First-principles data

RPBE run on Hf2ZrTiSi4 (Pmm2) (remark: doubtful: it includes the strain energy of another functional's geometry) finished: formation enthalpy = -0.45 eV per atom
PBE run on TiSiO₄ (Cmmm), ε_biax = +1% in the (001) plane (remark: without LO-TO splitting) finished: highest-frequency Γ mode without LO–TO splitting = 808 cm⁻¹
PET-OMat-S (machine-learned potential) run on ordered SnSe₀.₅Te₀.₅ (R-3m), under +6.75% shear between [1-100] and [0001] finished: ΔE vs. the undeformed cell = 17.62 meV atom⁻¹, σ_shear = 2.833 GPa
PBEsol run on VTiTaC₃ (I4mm), ε_biax = +1.6% in the (001) plane finished: (001) out-of-plane strain = -0.604 %
PBE run on fluorite-type SrF₂, ε_biax = +0.5% in the (001) plane finished: calculated density = 4.145 g/cm³, nearest-neighbor distance averaged over all atoms = 2.538 Å, distance from fluorine to the closest atom in its first coordination shell = 2.538 Å, maximum first-shell bond length around fluorine = 2.538 Å, (001) out-of-plane strain = -0.334 % [experiment: unstrained SrF2 (fluorite, Fm-3m): density = 4.24 g/cm³]
PBE run on Sc₂AlN₃ (I-4m2) finished: elastic stiffness coefficient c33 = 198.9 GPa, elastic stiffness coefficient c44 = 70.78 GPa
PET-OMAD-S+D3(BJ) (machine-learned potential) run on Li₂NaBi (Fm-3m) finished: cell volume per atom = 19.0 A^3/atom
PBE run on ordered Zr₀.₅Hf₀.₅O₂ (P2₁/m) finished: CBM effective mass = 1.90 mₑ
r2SCAN+rVV10 run on PdSn4 (Ccce) finished: formation enthalpy = -0.19 eV per atom [experiment: formation enthalpy = -135 kJ/mol]
PBE+D3 run on ordered CdS₀.₈₇₅Se₀.₁₂₅ (P3m1) finished: m_h* (harmonic average over directions) = 0.393 mₑ
rev-vdW-DF2 run on TiMo₃Se₃Te₅ (P3m1), ε_biax = +3% in the (0001) plane (remark: doubtful) finished: ΔE vs. the undeformed cell = 18.67 meV atom⁻¹
r²SCAN run on Ba₂ScMn₃O₈ (P4/mmm) finished: max. atomic spin moment m_s = 3.950 μ_B
PBEsol run on Si3Ge2Sn (Imm2), -1.6% uniaxial strain along [100] finished: cell volume per atom = 22.9 A^3/atom
r2SCAN+D3(BJ)-ATM run on ordered MoSe₁.₂₅Te₀.₇₅ (Pm), -1.5% equibiaxial strain in (001), other strain components zero finished: ΔE vs. the undeformed cell = 6.422 meV atom⁻¹, mean biaxial stress (tension positive) = -3.101 GPa
PBE run on Ca₃Cu₂O₄Cl₂ (I4/mmm) finished: density of states within about 0.4 eV of the Fermi energy = 0.147 states/eV per atom
PET-OMAD-S (machine-learned potential) run on Ba₂Hf₂SiCl₅ (Immm) finished: formation enthalpy = -1.59 eV per atom